Calculated properties

## ordered Hf0.25Ti0.75O2 (space group C2/m), under uniaxial strain of -1.6% in the [001] direction
HSE06+D3(BJ)-ATM results
calculated band gap: 3.42 eV

## stannous oxide (SnO) (space group F-43m)
HSE03 results
calculated band gap: 0.00 eV
experiment: SnO (P4/nmm): band gap = 0.7 eV

## ordered MgSe0.75S0.25 (space group Pm-3m)
GW (G0W0 from PBE) results
calculated band gap: 2.97 eV

## HfZrO4 (space group P-4m2), +1.5% biaxial strain in the (001) plane
HSE06@PBE results
calculated band gap: 6.00 eV